crystal & symmetry & case & functional & remark & result & experimental value \\
\hline
rhombohedral scandium zinc indium oxide ScZnInO₄ & R3m, #160 & +1% isotropic strain within the (0001) plane & rev-vdW-DF2 & - & V/N 13 Å3/atom & - \\
monoclinic MgPb₄Se₃Te₂ & Cm, #8 & - & SevenNet-l3i5 (machine-learned potential) & - & frequency of the lowest Γ-point optical mode (negative values denote imaginary frequencies) -110.3 cm⁻¹ & - \\
monoclinic SiO₂ & C2/c, #15 & +1.5% uniaxial deformation along [001] & BKS (force field) & doubtful: it relaxed to a cell whose proportions differ from the given one's by over 8% & V/N 13 Å3/atom & unstrained SiO2 (C2/c): volume 17.22 Å³/atom (diffraction) \\
NaCdSb & Pnma & +1.6% biaxial strain in the (001) plane & GGA-PBEsol & - & frequency of the lowest Γ-point optical mode (negative values denote imaginary frequencies) 32.98 cm⁻¹ & - \\
GeSc2Te4 & - & sheet, +2.4% uniaxial strain along a shortest lattice vector & GGA-PBE & - & calculated band-gap energy 0.8 eV & - \\
hexagonal AlBNAs & P-6m2, #187 & +0.5% isotropic strain within the (0001) plane & DFT-LDA & - & V/N 15 Å3/atom & - \\
cubic perovskite YAlO₃ & - & - & PW91 & - & average electron effective mass 0.46 m_e & - \\
orthorhombic ordered Sn₀.₇₅Si₀.₂₅O₂ & Cmmm, #65 & - & PBE+D3(BJ) & doubtful: it includes the strain energy of another functional's geometry & E_f -1.7 eV/atom & - \\
TaVO5 & I4mm & - & GGA-PBE & - & calculated band-gap energy 0.2 eV & - \\
Li6NbAsO8 & P2 & +1% uniaxial strain along [010] & GGA-PBEsol & doubtful & directional harmonic mean hole mass ⟨1/m_h*⟩⁻¹ 1.880 m_e & - \\
hexagonal ordered W₀.₂₅Mo₀.₇₅N & P6₃mc, #186 & under 2.5 GPa pressure & GGA-PBEsol & - & density of states N(E) averaged over approximately E_F ± 0.4 eV 0.398 states/eV per atom & - \\
rhombohedral ordered In₀.₄Ga₀.₂Al₀.₄P & R3m, #160 & -0.5% isotropic strain within the (10-10) plane & GGA-PBEsol & - & unit-cell parameter c 48.58 Å; theoretical density 3.811 g/cm^3; average nearest-neighbor distance 2.387 Å; shortest center-to-vertex distance in the P coordination polyhedron 2.341 Å; maximum first-shell bond length around phosphorus 2.536 Å; strain perpendicular to the (10-10) plane 0.366 % & - \\
trigonal Li₂PbMgP₂O₈ & P-3, #147 & - & revPBE+D3(BJ) & doubtful & directional harmonic mean hole mass ⟨1/m_h*⟩⁻¹ 4.392 m_e & - \\
zinc-blende SiGe & F-43m & - & Tersoff (force field) & - & E − E(I-4m2) 1.07 meV per atom & - \\
Ti2Ta2Ru5Ni & P4mm & on the lattice of Ti2Ta2Co5Ni & DFT-LDA & - & calculated band-gap energy 0.0 eV & - \\
CdZnS2 & P3m1 & - & vdW-DF-cx & - & single-crystal elastic constant C33 123.7 GPa; single-crystal elastic constant C44 19.97 GPa & - \\
monoclinic ordered TiGe₀.₂₅Si₁.₇₅ & C2, #5 & +1.2% uniaxial deformation along [001] & GGA-PBE & - & V/N 15 Å3/atom & - \\
NaCl-type SnSb & - & - & GGA-PBEsol & - & density of states N(E) averaged over approximately E_F ± 0.2 eV 0.431 states/eV per atom; Fermi velocity averaged over the Fermi surface 13.88 10⁵ m/s & - \\
rhombohedral ordered MgSn₀.₅Ge₀.₅O₃ & R3, #146 & - & GGA-PBE & - & E_f -2.0 eV/atom & - \\
Ga4TeSe3 & P3m1 & - & PET-OMat-S+D3(BJ) (machine-learned potential) & - & E_f -0.5 eV/atom & - \\
orthorhombic H₂MnFeO₄ & Pmc2₁, #26 & -0.5% uniaxial deformation along [010] & r²SCAN & - & maximum first-shell bond length around hydrogen 0.994 Å; mean transverse normal strain 0.112 % & - \\
cubic ordered Cs₀.₇₅Rb₀.₂₅ & Fm-3m, #225 & (111) in-plane biaxial strain of +2%, no out-of-plane cell relaxation & GGA-PBE & - & density of states N(E) averaged over approximately E_F ± 0.2 eV 1.095 states/eV per atom; Fermi velocity averaged over the Fermi surface 4.557 10⁵ m/s & - \\
hexagonal Pt₆GeSi₂ & P-62m, #189 & +2% isotropic strain within the (0001) plane & PET-OMat-S (machine-learned potential) & - & strain-induced change in total energy 3.537 meV per atom; mean in-plane stress σ_∥ (positive = tensile) 2.096 GPa & - \\
orthorhombic ordered Ta₁.₅Nb₀.₅O₅ & Amm2, #38 & - & GGA-PBEsol & - & V/N 17 Å3/atom & - \\